{"formula": "SrGeP2O8", "sg": "C2/m", "observed": "SrGeP2O8 (C2/c): volume = 12.17 Å³/atom (293 K, diffraction)", "xc": "LAK", "volume [Å³/atom]": 12.3}
{"formula": "NbRu3O8 (niobium ruthenium oxide)", "sg": "C2/m, #12", "xc": "SCAN", "calculated band gap [eV]": 0.00}
{"formula": "Cd4Se3Te", "sg": "R3m", "xc": "GW (G₀W₀@r2SCAN)", "calculated band gap [eV]": 1.02}
{"formula": "CuS2O7", "sg": "P-1, #2", "xc": "LDA+U", "remark": "doubtful", "mean electron effective mass [m_e]": 2.39}
{"formula": "NiSi (nickel silicide)", "sg": "Pmmn, #59", "case": "[001], [010] shear strain component = +3.38%", "observed": "unstrained NiSi (Pnma): band gap = 0 eV (metallic, no gap)", "xc": "WC", "calculated band gap [eV]": 0.00}
{"formula": "InCuO", "sg": "P21/m", "case": "at 4.5 GPa", "xc": "HSE06 hybrid DFT", "density of states within about 0.4 eV of the Fermi level [states/eV per atom]": 0.074}
{"formula": "β-YSF", "xc": "r2SCANh", "calculated smallest direct gap [eV]": 4.404}
{"formula": "H5NCl2", "sg": "Imm2", "case": "+5.4% shear strain between [010] and [001]", "xc": "HSE06+D3", "calculated band gap [eV]": 6.81}
{"formula": "Pb4As2O", "sg": "I4mm, #107", "xc": "r2SCAN meta-GGA", "lowest optical phonon at the zone centre (negative if imaginary) [cm⁻¹]": -64.83}
{"formula": "intermetallic PtAg15", "sg": "P-6m2, #187", "xc": "r2SCAN+SOC", "formation energy [eV/atom]": 0.00}
{"formula": "intermetallic Ti2InAl", "sg": "P4/mmm, #123", "xc": "DFT (PBEsol)", "bulk modulus [GPa]": 114}
{"formula": "MgZnS2 (magnesium zinc sulfide)", "sg": "Pmc2_1, #26", "xc": "PET-OMAD-S+D3(BJ) (machine-learned potential)", "volume [Å³/atom]": 20.3}
{"formula": "Se", "sg": "P4_2/mnm, #136", "case": "pressure: 4 GPa", "observed": "Se (P21/c) at ambient pressure: volume = 30.28 Å³/atom (diffraction)", "xc": "r2SCAN+D3(BJ)", "volume [Å³/atom]": 22.5}
{"formula": "ZrRu2Sn", "sg": "Fm-3m", "xc": "WC", "formation energy [eV/atom]": -0.60}
{"formula": "Rb2CuNiCl6 (rubidium copper nickel chloride)", "sg": "P-3m1, #164", "xc": "DFT (PBEsol)", "calculated band gap [eV]": 0.00}
{"formula": "Y5LiIn4", "sg": "P4/mmm", "case": "at 3 GPa", "xc": "DFT-LDA", "calculated band gap [eV]": 0.00}
{"formula": "KInCl3 (potassium indium chloride)", "sg": "R-3, #148", "xc": "SevenNet-l3i5 (machine-learned potential)", "volume [Å³/atom]": 32.5}
{"formula": "W3NbSe7Te", "sg": "P3m1, #156", "case": "+3% strain along [1-100], no Poisson relaxation", "xc": "r2SCAN+D3(BJ)", "mean distance to the nearest neighbour [Å]": 2.566, "shortest distance from Nb to its first shell of neighbours [Å]": 2.557, "longest distance from Nb to its first shell of neighbours [Å]": 2.783}
{"formula": "intermetallic Ta7Pd6", "sg": "R-3m, #166", "xc": "PBEsol+DMFT", "largest lasting moment of a d shell in the paramagnet [μB]": 0.026, "largest instantaneous moment of a d shell [μB]": 0.839, "mass enhancement of the quasiparticles": 1.012}
{"formula": "SnCdSSe", "sg": "Pm", "xc": "DFT-LDA", "calculated band gap [eV]": 0.00}
{"formula": "intermetallic Y3Ni4Pb4", "sg": "Immm, #71", "xc": "r2SCAN+rVV10", "formation energy [eV/atom]": -0.37}
{"formula": "LuPd3B (lutetium palladium boride)", "sg": "Pm-3m, #221", "xc": "LDA+U", "density of states within about 0.2 eV of the Fermi level [states/eV per atom]": 0.575}
{"formula": "Dy2Pt5Si2 (dysprosium platinum silicide)", "sg": "P4/mmm, #123", "xc": "r2SCAN meta-GGA", "formation energy [eV/atom]": -1.13}
{"formula": "U2Ru3Al", "sg": "P63/mmc", "xc": "r2SCAN meta-GGA", "calculated band gap [eV]": 0.00}
{"formula": "CaLi4P2 (calcium lithium phosphide)", "sg": "R-3m, #166", "xc": "PBEsol+D3(BJ)", "mean electron effective mass [m_e]": 0.42}
{"formula": "Ba2PbTe3 (barium lead telluride)", "sg": "P-3m1, #164", "xc": "DFT-LDA", "hole mass (harmonic mean over directions) [m_e]": 0.523, "shear modulus (Hill average) [GPa]": 20.78, "Young's modulus (Hill average) [GPa]": 53.61, "elastic constant C11 [GPa]": 68.92, "elastic constant C12 [GPa]": 21.69}
{"formula": "Sc2Si4O11", "sg": "P-1, #2", "case": "pressure: 3 GPa", "xc": "rev-vdW-DF2", "remark": "doubtful", "hole mass (harmonic mean over directions) [m_e]": 5.983}
{"formula": "intermetallic Re4Fe2PtNi3", "sg": "P4mm, #99", "xc": "MACE-MPA-0 (machine-learned potential)", "formation energy [eV/atom]": 0.12}
{"formula": "intermetallic Nb5WMo4", "sg": "P4/mmm, #123", "xc": "HSE06 hybrid DFT", "remark": "without LO-TO splitting", "highest zone-center phonon frequency [cm-1]": 269}
{"formula": "W3VS8 (tungsten vanadium sulfide)", "sg": "P-6m2, #187", "xc": "rev-vdW-DF2", "net magnetic moment [μB/atom]": 0.06}
{"formula": "TaNi7", "sg": "Fm-3m", "case": "+1.5% uniaxial strain along [110]", "xc": "r2SCAN meta-GGA", "remark": "doubtful", "volume [Å³/atom]": 11.4}
{"formula": "intermetallic Ru3Co2", "sg": "I4/mmm, #139", "case": "uniaxial strain ∥ [001]: -1.2%", "xc": "DFT-LDA", "density of states within about 0.2 eV of the Fermi level [states/eV per atom]": 1.284, "spin polarisation near the Fermi level [%]": -8.95, "largest spin moment on one atom [μB]": 0.988, "magnetocrystalline anisotropy (positive for an easy axis) [meV/atom]": -0.037, "magnetocrystalline anisotropy per volume (positive for an easy axis) [MJ/m³]": -0.505, "orbital moment of the most magnetic element [μB]": 0.041}